Measurements on CuCrO2 (R-3m) at ambient pressure find a band gap of 3.2 eV. Calculations on CuCrO2 (space group C2/m, #12) (P = 20 GPa) with HSE03 yield a calculated VBM–CBM gap of 2.84 eV.

With GW (G0W0@PBE), we obtain for SrAl2ZrO6 (space group I-42m) a calculated VBM–CBM gap of 4.48 eV.

Calculations on ordered In0.5Sc0.5N (space group P3m1, #156) (ordered P3m1 structure with 12% unlike-atom pairs) with DFT (r2SCAN) yield a calculated VBM–CBM gap of 0.82 eV.

When unstrained BeTe (F-43m) is measured, the band gap is 2.8 eV. With GLLB-SC, we obtain for wurtzite BeTe (space group P63mc, #186) ((0001)-plane biaxial strain: -1.5%) a calculated VBM–CBM gap of 3.35 eV.

With DFT-PBEsol, we obtain for MgNb2 (space group P63/mmc, #194) a calculated VBM–CBM gap of 0.00 eV.

With DFT (r2SCAN), we obtain for TiVZn6 (space group P4/mmm, #123) a calculated VBM–CBM gap of 0.00 eV.

Calculations on LiCaSb (space group P4/nmm, #129) ((001)-plane biaxial strain: +1%) with GW (G0W0@PBE) yield a calculated VBM–CBM gap of 1.73 eV.

Measurements on CaCl2 (Pnnm) find a band gap of 10.5 eV (single crystal, XPS and quantum yield). Calculations on CaCl2 (space group Fm-3m, #225) with RPBE yield a calculated VBM–CBM gap of 5.04 eV.

In the lab, Ag5SbS4 (Cmc21) shows a band gap of 1.62 eV (stephanite, powder, diffuse reflectance spectroscopy). Calculations on stephanite (Ag5SbS4) with HSEsol yield a calculated VBM–CBM gap of 1.32 eV.

Calculations on LaYTa2O8 (space group P2, #3) (uniaxially strained by +1% along [010]) with HSE06@PBE yield a calculated VBM–CBM gap of 5.87 eV.

Calculations on ordered W0.5Mo0.5Se0.5Te1.5 (space group P3m1, #156) with DFT-PBE yield a calculated VBM–CBM gap of 0.64 eV.

Calculations on Cd3Se2Te (space group P3m1, #156) with B3LYP yield a calculated VBM–CBM gap of 1.14 eV.

Calculations on an atomically thin sheet of HfS2 with hybrid DFT (HSE06) yield a calculated VBM–CBM gap of 2.15 eV.

Calculations on Cd4Si3GeN8 (space group P1) (on the lattice of Zn4Si3GeN8) with PBE0@PBE yield a calculated VBM–CBM gap of 4.22 eV.

Calculations on ordered Sc0.75Al0.25N (space group P21/m, #11) ((001)-plane biaxial strain: -1.2%) with DFT-PBEsol (remark: doubtful: the gap is so narrow that the bands may be crossed or inverted) yield a calculated VBM–CBM gap of 0.09 eV.

With DFT (r2SCAN), we obtain for Sr2TiSnO6 (space group I4/m, #87) a calculated VBM–CBM gap of 3.53 eV.

With hybrid DFT (HSE06), we obtain for a sheet of CdI2 a calculated VBM–CBM gap of 3.52 eV.

With GW (G0W0@PBE), we obtain for ScAlN2 (space group P3m1) a calculated VBM–CBM gap of 4.25 eV.

With PW91, we obtain for Co6SnGeC2 (space group P4/mmm) a calculated VBM–CBM gap of 0.00 eV.

Calculations on cubic PbZrO3 (space group Pm-3m, #221) (relaxed from Pmmm) with DFT-PBE yield a calculated VBM–CBM gap of 2.34 eV.

Calculations on B3AlN4 (space group P-43m, #215) with GW (G0W0@PBE) yield a calculated VBM–CBM gap of 5.12 eV.

Calculations on HfZr2N3 (space group C2/m, #12) (C2/m atomic arrangement) with DFT-PBEsol yield a calculated VBM–CBM gap of 0.00 eV.

With optB88-vdW, we obtain for MoPt (space group P-3m1) (on the lattice of MoRu) a calculated VBM–CBM gap of 0.00 eV.

With DFT (LDA), we obtain for SbFeO3 (space group R3c, #161) (spin-polarized, FM) a calculated VBM–CBM gap of 0.00 eV.

Calculations on cotunnite-type CaH2 (space group Pnma) (-1.6% biaxial strain in the (010) plane) with PBE+D3(BJ) yield a calculated VBM–CBM gap of 2.93 eV.

Calculations on MgAgP (space group P-62m, #189) with WC yield a calculated VBM–CBM gap of 0.00 eV.

Calculations on CoZnTe2 (space group P-4m2, #115) (+3% (001) biaxial strain, out-of-plane dimension fixed) with DFT-PBEsol yield a calculated VBM–CBM gap of 0.17 eV.

Calculations on Na4CaCS (space group P-6m2, #187) (+3% [11-20]/[0001] shear strain) with DFT-PBEsol yield a calculated VBM–CBM gap of 0.00 eV.

Calculations on NiCu5Al2 (space group R-3m, #166) ((11-20)-plane biaxial strain: -3%) with DFT-PBEsol yield a calculated VBM–CBM gap of 0.00 eV.

Calculations on BiInO3 (space group R32, #155) (+0.75% [1-100]/[11-20] shear strain) with DFT (LDA) yield a calculated VBM–CBM gap of 1.66 eV.

With WC, we obtain for Pb2HfGeN4 (space group Cm, #8) (uniaxially strained by +3% along [100]) a calculated VBM–CBM gap of 1.74 eV.

Calculations on rhombohedral perovskite RbGeI3 ((10-10)-plane biaxial strain: -3%) with HSEsol yield a calculated VBM–CBM gap of 0.24 eV.